DFT results

zinc-blende SiGe (F-43m); r2SCAN; bulk modulus K: 85 GPa
GeAs (P4/mmm); PBEsol; bulk modulus K: 85 GPa
Ge2SSe (P21/m); rVV10; bulk modulus K: 30 GPa
Nb4CN2 (I4/mmm, no. 139); PET-OMAD-S (machine-learned potential); bulk modulus K: 251 GPa
LiCrPBr (P3m1, no. 156); PBEsol; bulk modulus K: 54 GPa
AgCdIn (Fmmm, no. 69); SevenNet-l3i5 (machine-learned potential); bulk modulus K: 45 GPa
Fe4Co2NiPd (Pmma, no. 51); EAM (force field); bulk modulus K: 145 GPa
Mg8SnSi2Ge (I4/mmm, no. 139); MACE-MPA-0 (machine-learned potential); bulk modulus K: 51 GPa
Lu2Si4TaNbO16 (P-4m2, no. 115); MACE-MPA-0 (machine-learned potential); bulk modulus K: 203 GPa
CsKY2Cd2N4 (I-42m); PBEsol; bulk modulus K: 43 GPa
CoNiB2 (C2/m, no. 12); MACE-MPA-0 (machine-learned potential); bulk modulus K: 254 GPa
Nb2CO (P-62m, no. 189); MACE-MPA-0 (machine-learned potential); bulk modulus K: 204 GPa
Al3GaSbAs3 (R3m, no. 160); r2SCAN; bulk modulus K: 69 GPa
Cd5Hg2ZnSe8 (Cm, no. 8); PET-OMat-S (machine-learned potential); bulk modulus K: 45 GPa
Al2InGa9N12 (P31m, no. 157); GFN1-xTB (tight binding); bulk modulus K: 92 GPa
Ge4S2SeTe (Pm); rev-vdW-DF2; bulk modulus K: 30 GPa
AlCo (P4/mmm, no. 123); PET-OMat-S (machine-learned potential); bulk modulus K: 176 GPa; vs experiment: AlCo (Pm-3m): bulk modulus 162 GPa
Hf2ZrS3Se3 (Cm, no. 8); PBE+D3(BJ); bulk modulus K: 37 GPa
BaCu2PAs (I4mm, no. 107); PET-MAD-S 1.6 (machine-learned potential); bulk modulus K: 65 GPa
ZnSnAsP (Cc, no. 9); PET-OMat-S (machine-learned potential); bulk modulus K: 58 GPa
Fe4Ni (C2/m, no. 12); MEAM (force field); bulk modulus K: 175 GPa; vs experiment: Fe0.8Ni0.2 (alloy, ε (hcp), P63/mmc): bulk modulus 171.8 GPa (high-pressure phase, extrapolated to zero pressure, diamond-anvil XRD)
Ga2AlInO6 (R3); SevenNet-0+D3(BJ) (machine-learned potential); bulk modulus K: 193 GPa
GeSi4C (P3m1); PET-OMAD-S (machine-learned potential); bulk modulus K: 101 GPa
magnesium metagermanate (C2/m, no. 12); SevenNet-0 (machine-learned potential); bulk modulus K: 114 GPa; vs experiment: MgGeO3 (ilmenite, R-3): bulk modulus 195 GPa (powder, isothermal, diamond anvil cell XRD)
WMo6 (R-3); SevenNet-0 (machine-learned potential); bulk modulus K: 262 GPa
cubic barium tin oxide; PBEsol; bulk modulus K: 149 GPa; vs experiment: bulk modulus 145.8 GPa (polycrystal, 95% dense, ultrasonic pulse-echo)
Si2SnGe (P31m, no. 157); r2SCAN; bulk modulus K: 73 GPa
HfZrN2 (I41/amd, no. 141); PET-OMAD-S (machine-learned potential); bulk modulus K: 255 GPa
Fe3Co4 (I4mm, no. 107); MACE-MPA-0 (machine-learned potential); bulk modulus K: 201 GPa
Al6As4BiSb (C222); PBEsol; bulk modulus K: 63 GPa
MgZnSiO4 (Imma, no. 74); MACE-MPA-0 (machine-learned potential); bulk modulus K: 168 GPa
Zr4AuP (P4/mcc, no. 124); PET-OMAD-S (machine-learned potential); bulk modulus K: 117 GPa